Simulation summary

Compound & Symmetry & Case & Theory & Remark & Result & measured \\
\hline
Co4N (tetracobalt nitride) & Pm-3m & uniaxially strained by -1% along [111] & r²SCAN & - & a-axis length 3.702 Å; D_calc 8.178 g/cm³; average nearest-neighbour interatomic distance 2.002 Å; shortest bond length from Co to its first coordination sphere 1.851 Å; longest Co–neighbour distance in the first coordination sphere 2.629 Å; average strain perpendicular to the loading direction 0.388 % & unstrained Co4N (Pm-3m): a = 3.738 Å \\
Ca10CuAg & I4/mmm & - & HISS & - & calculated E_g 0.00 eV & - \\
CuHg2AlTeS3 & P1 & - & r²SCAN & - & formation energy from the elements -0.51 eV/atom & - \\
Mg2GaSi & Amm2 & - & HSE06 & doubtful: it includes the strain energy of another functional's geometry & formation energy from the elements -0.10 eV/atom & - \\
ZrTi2Ag & P4/mmm & - & GGA-PBEsol & - & mean ρ_0 × λ over crystal directions 15.37 10⁻¹⁶ Ω m²; basal-plane resistivity scaling figure of merit (ρ_0λ) 13.87 10⁻¹⁶ Ω m²; ρ_0λ along c 19.61 10⁻¹⁶ Ω m²; ν_VRH 0.322; polycrystalline P-wave velocity 5.105 km s⁻¹; polycrystalline transverse sound velocity 2.617 km s⁻¹ & - \\
Cu3Ir4Pb2 & P-3m1 & - & HISS & - & density of states within about 0.2 eV of the Fermi energy 0.379 states/eV per atom & - \\
CoInSi & P2_1/m & ε_biax = +1% in the (010) plane & r2SCAN+rVV10 & - & volume per atom 15.4 A^3/atom & - \\
TaRuNi4 & F-43m & - & LDA & doubtful: the average over energy may be far from the value at the Fermi level itself, and can even change the other way & density of states within about 0.2 eV of the Fermi energy 1.190 states/eV per atom & - \\
CdIn2S4 (cadmium thioindate) & P-42m & - & r²SCAN & - & static dielectric constant 9.2 & CdIn2S4 (Fd-3m): static permittivity = 17 \\
GaB2As2Sb & P3m1 & - & HSE06 & - & lowest zone-centre optic mode frequency (negative when imaginary) 70.95 cm⁻¹ & - \\
Cu2Si & Immm & - & r²SCAN & - & electrical resistivity at 300 K 9.4 μΩ cm & - \\
ordered MgTe0.25Se0.75 & Pm-3m & (111) in-plane biaxial strain of +2%, no out-of-plane cell relaxation & HSE06 & without LO-TO splitting & highest Γ-point phonon frequency 248 cm⁻¹ & - \\
Sr3SeTe2 & P-3m1 & - & GGA-PBEsol & - & bulk modulus B 39 GPa & - \\
scheelite-type scandium orthovanadate & - & ε_biax = +0.75% in the (001) plane & MS-B86bl & - & calculated E_g 2.60 eV & unstrained ScVO4 (I41/amd): optical gap = 3.49 eV (77 K, lowest band of the luminescence excitation spectrum) \\
ordered Mg0.5Zn0.5SnAs2 & I-4 & ε_biax = -1% in the (100) plane & PET-OMat-S (machine-learned potential) & - & strain energy per atom 1.089 meV per atom; average of the two in-plane principal stresses (tension taken as positive) -0.659 GPa & - \\
Ti2V3 & Fmmm & - & GGA-PBEsol & - & volume per atom 14.3 A^3/atom & - \\